Calculated properties

tetragonal WZrO5 (space group I4mm) by GGA-PBE → density 4.227 g/cm³, mean distance to the nearest neighbour 1.884 Å, lattice constant a 5.345 Å, lattice constant c 9.762 Å, mean distance from the Zr site to its 5 nearest neighbours 2.037 Å
rhombohedral Zn4Mg3O7 (space group R3m), R3m order with 43% unlike pairs by GGA-PBEsol → density 4.466 g/cm³, mean distance to the nearest neighbour 1.970 Å, lattice constant a 3.233 Å, lattice constant c 55.01 Å
cubic SnSrSe2 (space group Fd-3m) by GGA-PBE → density 5.040 g/cm³, mean distance to the nearest neighbour 3.097 Å, lattice constant a 12.43 Å
tetragonal SnTiPb2O6 (space group P4/mmm), P4/mmm order with 33% unlike pairs by GGA-PBEsol → density 8.798 g/cm³, mean distance to the nearest neighbour 2.132 Å
orthorhombic CuAuO (space group Cmme) by GGA-PBEsol → density 10.33 g/cm³, mean distance to the nearest neighbour 1.902 Å, lattice constant c 4.262 Å
La2MnFeO6 (space group R-3) by GGA-PBEsol (remark: not the ground state) → density 6.926 g/cm³, mean distance to the nearest neighbour 2.028 Å, lattice constant a 5.521 Å, lattice constant c 13.21 Å, mean distance from the La site to its 3 nearest neighbours 2.381 Å
monoclinic ordered Mg0.5Zn0.5GeO2 (space group Cm) by r²SCAN → density 4.816 g/cm³, mean distance to the nearest neighbour 1.940 Å, lattice constant a 11.05 Å, lattice constant b 6.140 Å, lattice constant c 6.093 Å, β of the conventional cell 94.13 °
rhombohedral BiKO2 (space group R-3m) by GGA-PBEsol → density 6.765 g/cm³, mean distance to the nearest neighbour 2.510 Å, lattice constant a 3.575 Å, lattice constant c 18.64 Å, mean distance from the K site to its 6 nearest neighbours 2.757 Å
tetragonal LaGeSn (space group I-4m2) by GGA-PBE → density 6.582 g/cm³, mean distance to the nearest neighbour 2.884 Å, lattice constant a 4.332 Å, lattice constant c 17.76 Å, mean distance from the Sn site to its 3 nearest neighbours 2.821 Å
orthorhombic In2Ni3Cu3Sb2 (space group Pmm2) by GGA-PBEsol → density 8.751 g/cm³, mean distance to the nearest neighbour 2.492 Å, lattice constant a 4.180 Å, lattice constant b 5.217 Å, lattice constant c 7.310 Å, mean distance from the Cu site to its 11 nearest neighbours 2.717 Å
Mn3GaN (space group Pm-3m) by GGA-PBEsol → density 8.003 g/cm³, mean distance to the nearest neighbour 2.015 Å, lattice constant a 3.722 Å, mean distance from the Mn site to its 2 nearest neighbours 1.861 Å [lab value: a = 3.888 Å (295 K)]
tetragonal NaInO (space group P4/mmm) by GGA-PBEsol → density 5.134 g/cm³, mean distance to the nearest neighbour 2.270 Å, lattice constant a 3.346 Å, lattice constant c 4.444 Å, mean distance from the Na site to its 2 nearest neighbours 2.366 Å